Calculated properties

Task: estimate the r2SCAN+U result for Ni27MnO28 (space group #12).
Answer: calculated band gap 2.73 eV

Q: What does r2SCAN+rVV10 give for Cs3Hf12N16 (space group #155)?
A: The calculated band gap is 0.00 eV.

Q: What does hybrid DFT (HSE06) give for ZnF2 (space group #11)?
A: The calculated band gap is 6.19 eV.
In the lab, ZnF2 (P42/mnm) shows a band gap of 7.0 eV.

Task: estimate the DD-r2SCANH with spin-orbit coupling result for Li2SnTeO6 (space group #34).
Answer: calculated band gap 5.76 eV
Experimentally, Li2SnTeO6 (Pnn2) has a band gap of 4.0 eV.